[GGA-PBEsol] monoclinic Co3GePdSi3 (Pm): energy of formation = -0.54 eV/atom
[GGA-PBE] orthorhombic ordered Ge0.5Si0.5O2 (Cmmm): mean electron mass = 0.32 m_e
[GGA-PBE] triclinic GeHfO8Zr2 (P1), [100] axis strained uniaxially by +0.75%: calculated smallest direct gap = 4.001 eV
[PBE+D3] AsSbSe2Te, 2D form: ionization energy = 5.19 eV
[PET-OMat-S (machine-learned potential)] trigonal Mg2S5SeZn4 (P3m1): energy of formation = -0.97 eV/atom
[GGA-PBE] cubic perovskite O3PbZr: energy of formation = -2.58 eV/atom
[GGA-PBEsol] orthorhombic NbO10PTa2 (Pmm2): lowest optical phonon at the zone centre (negative if imaginary) = -531.3 cm⁻¹
[GW (G₀W₀@PBE)] tetragonal KNbO8Rb2 (I-42m): calculated band gap = 5.64 eV
[GGA-PBEsol] orthorhombic AlGa2N3 (Immm), +1% axial strain along [001] at fixed cross-section: calculated band gap = 1.18 eV; vs experiment: AlGa2N3 (alloy, P63mc): band gap = 4.09 eV (film, photoluminescence peak)
[GGA-PBE] orthorhombic Mn2Si5V4 (Ibam): energy of formation = -0.39 eV/atom
[GGA-PBEsol] orthorhombic Al8Ti3W (Amm2): energy of formation = -0.33 eV/atom
[GGA-PBE] TaVSi4 (P2): lattice constant a = 4.679 Å, lattice constant b = 12.99 Å, lattice constant c = 4.700 Å, β of the conventional cell = 119.6 °